Simulation summary

## TaS2 in Pa-3
DFT-LDA results
calculated electronic band gap: 0.0 eV

## ZrNb3Se8 in R-3m, constrained to the ZrTi3Se8 lattice
PBEsol+DMFT results
highest long-lived on-site d-electron moment in the paramagnetic (PM) phase: 0.199 μB
maximum instantaneous local moment of a d shell: 1.708 μB
mass enhancement m*/m: 1.134

## MnNi2 in P2_1/m, uniaxially strained by -1.5% along [100]
DFT (PBEsol) results
cell length a: 2.443 angstrom
b-axis length: 4.041 angstrom
c-axis lattice parameter: 6.605 angstrom
crystallographic density D_x: 8.929 g/cm³
average nearest-neighbor distance: 2.443 angstrom
shortest center-to-vertex distance in the Ni coordination polyhedron: 2.443 angstrom

## La4Ga3Sn in Pmm2
PET-OMat-S (machine-learned potential) results
ΔH_f: -0.7 eV atom⁻¹

## Y3PdNiCuSi3 in P-6, (0001) biaxial strain, ε = -1.2%
HSE06 hybrid DFT results
mean atomic volume: 17 Å³ per atom

## WTiCSi in R3m
PET-MAD-S 1.6 (machine-learned potential) results
ΔH_f: -0.4 eV atom⁻¹

## B20 PtAl in P213, -0.8% uniaxial strain along [001]
PBEsol+SOC results
density of states N(E) averaged over approximately E_F ± 0.2 eV: 0.199 states/eV per atom
E(ε) − E(0): 0.658 meV per atom
tension-positive uniaxial stress: -1.843 GPa

## Nb3CoNi2Si3 in P3m1
MN15-L results
density of states N(E) averaged over approximately E_F ± 0.2 eV: 0.458 states/eV per atom

## La2Rh4PtBi3 in P-4m2
AM05 results
ΔH_f: -0.5 eV atom⁻¹

## Ba3SrTa2O9 in P6_3/m, at 3 GPa
HSE06 hybrid DFT results
cell length a: 6.033 angstrom
c-axis lattice parameter: 15.28 angstrom
crystallographic density D_x: 6.933 g/cm³
average nearest-neighbor distance: 2.125 angstrom
shortest center-to-vertex distance in the O coordination polyhedron: 1.886 angstrom
longest O–neighbour distance in the first coordination sphere: 2.124 angstrom
measured: Ba3SrTa2O9 (P63/m) at ambient pressure: a = 6.078, c = 15.336 Å (diffraction)

## HfTiSiGe in P2_1/m
optB88-vdW results
density of states N(E) averaged over approximately E_F ± 0.2 eV: 0.437 states/eV per atom

## Ge3Si2 in Imma
SCAN+rVV10 results
ΔH_f: 0.0 eV atom⁻¹

## Ni3Fe in Pmmn, (001) biaxial strain, ε = -3%
GAM results
density of states N(E) averaged over approximately E_F ± 0.2 eV: 0.788 states/eV per atom
spin polarisation in the vicinity of the Fermi level: -62.73 %
largest local magnetic moment (spin contribution): 2.913 μB
measured: unstrained Ni3Fe (Cu3Au type, Pm-3m): ordered moment 2.97 μB (for Fe, ordered, neutron diffraction)

## Ba2CoLiN in P4/mmm
PET-OMat-S (machine-learned potential) results
Voigt–Reuss–Hill shear modulus: 18.01 GPa
VRH-averaged elastic modulus E: 47.98 GPa
elastic stiffness constant C11: 83.08 GPa
elastic stiffness constant C12: 15.47 GPa
elastic stiffness constant C13: 15.80 GPa
elastic stiffness constant C33: 200.5 GPa

## Hg3BeSTe3 in R3m
r2SCAN meta-GGA results
elastic stiffness constant C44: 13.25 GPa
Poisson's ratio (Hill): 0.352
polycrystalline longitudinal sound velocity: 3.065 km s⁻¹
polycrystalline shear wave velocity: 1.463 km s⁻¹
Debye temperature from elastic constants: 158.0 K

## ZnSb2O6 in C2/m
DFT (PBEsol) results
remark: doubtful
reciprocal of the direction-averaged inverse hole effective mass: 1.448 m₀

## MgPb2ZnTe4 in I-4
r2SCAN meta-GGA results
m_e*: 0.44 m₀

## Li3TaNb2Co3Al3 in P1
r2SCAN meta-GGA results
remark: doubtful: the gap is so narrow that the bands may be inverted
m_e*: 2.25 m₀

## Mo6RhPd in Pm-3
DFT (PBEsol) results
density of states N(E) averaged over approximately E_F ± 0.2 eV: 1.155 states/eV per atom
Voigt–Reuss–Hill shear modulus: 90.05 GPa
VRH-averaged elastic modulus E: 243.7 GPa
elastic stiffness constant C11: 504.2 GPa
elastic stiffness constant C12: 163.5 GPa
elastic stiffness constant C44: 57.05 GPa

## LaRu2Zn2C in P4/mmm
HSE06 hybrid DFT results
remark: without LO-TO splitting
ω_max(Γ): 458 cm⁻¹

## SrAu2Ga2 in Fddd, constrained to the SrRh2Ga2 lattice
r2SCAN meta-GGA results
density of states N(E) averaged over approximately E_F ± 0.2 eV: 0.429 states/eV per atom

## Ta4Ni in I4/m
HSE06 hybrid DFT results
mean atomic volume: 17 Å³ per atom

## BaMoS4 in I4_1/a, (001) biaxial strain, ε_∥ = +2.4%, ε_⊥ = 0
PET-OMat-S (machine-learned potential) results
E(ε) − E(0): 6.205 meV per atom
mean in-plane stress (negative in compression): 1.342 GPa

## TiIr in Pm-3m, at 4 GPa
r2SCAN+rVV10 results
density of states N(E) averaged over approximately E_F ± 0.2 eV: 1.676 states/eV per atom

## CoAg4Cu3 in P3m1
PET-OMat-S (machine-learned potential) results
ΔH_f: 0.2 eV atom⁻¹

## MgCd3S2Se2 in R3m, +3% biaxial strain in the (0001) plane
DFT (PBEsol) results
mean atomic volume: 21 Å³ per atom

## CoPt7 in Fm-3m
r2SCAN+SOC results
remark: doubtful: the run may have ended in a false, metastable or unconverged electronic or spin state
total magnetic moment per atom: 0.5 Bohr magnetons per atom

## MgCrF5 in C2/c, spin spiral with a rotation angle of 90°
DFT-LDA results
largest local magnetic moment (spin contribution): 2.662 μB
magnetic energy difference ΔE vs. the FM-start calculation: 1.926 meV per Cr atom

## GeC in P2_1/m, at 2.5 GPa
DFT (PBEsol) results
calculated electronic band gap: 0.0 eV

## Cd4Te3S in Pm-3m
DFT-LDA results
remark: doubtful: it includes the strain energy of another functional's geometry
ΔH_f: -0.2 eV atom⁻¹

## SiSe2 in P-3m1, (0001) biaxial strain, ε = +2.25%
M06-SX results
calculated E_g^dir: 2.017 eV
reciprocal of the direction-averaged inverse hole effective mass: 0.373 m₀

## Al7InN8 in P-3m1
DFT-LDA results
calculated E_g^dir: 3.829 eV